{"compound": "CuO5TiZr", "space_group": "P212121, #19", "method": "r²SCAN+U+rVV10", "bulk modulus [GPa]": 170}
{"compound": "Gd2Mg2NO11Si3Y", "space_group": "I-4, #82", "method": "DFT (r2SCAN)", "bulk modulus [GPa]": 166}
{"compound": "chromium diboride", "space_group": "Pbam, #55", "experimental value": "CrB2 (P6/mmm): bulk modulus = 228 GPa", "method": "DFT (r2SCAN)", "bulk modulus [GPa]": 185}
{"compound": "Si15Tc6W2Zn", "space_group": "I4mm, #107", "method": "DFT (r2SCAN)", "bulk modulus [GPa]": 223}
{"compound": "half-Heusler titanium cobalt antimonide", "method": "r²SCAN+rVV10", "bulk modulus [GPa]": 159}
{"compound": "I4Sb2SeSn3", "space_group": "R3m, #160", "method": "r²SCAN+rVV10", "bulk modulus [GPa]": 20}
{"compound": "ClHfO5YZr", "space_group": "P21/c, #14", "method": "r²SCAN+rVV10", "bulk modulus [GPa]": 85}
{"compound": "NaPt2Al", "space_group": "P4/mmm", "method": "r²SCAN+rVV10", "bulk modulus [GPa]": 108}
{"compound": "AgNa2Sb", "space_group": "Cmcm, #63", "method": "DFT (r2SCAN)", "bulk modulus [GPa]": 27}
{"compound": "Au3Ti4W8", "space_group": "I4mm, #107", "method": "DFT (r2SCAN)", "bulk modulus [GPa]": 213}
{"compound": "nickel digermanide", "space_group": "Cmcm, #63", "method": "DFT (r2SCAN)", "bulk modulus [GPa]": 86}
{"compound": "copper(II) metavanadate", "space_group": "P-1, #2", "method": "r²SCAN+U+rVV10", "bulk modulus [GPa]": 82}
{"compound": "La3Al5SiO14", "space_group": "P3", "method": "DFT (r2SCAN)", "bulk modulus [GPa]": 120}
{"compound": "N5TaTi3Y", "space_group": "Pmmn, #59", "method": "DFT-PBEsol", "bulk modulus [GPa]": 265}
{"compound": "AlHfRe3Sc", "space_group": "P63mc, #186", "method": "DFT (r2SCAN)", "bulk modulus [GPa]": 213}
{"compound": "CuScI4", "space_group": "C2/m", "method": "r²SCAN+D4", "bulk modulus [GPa]": 17}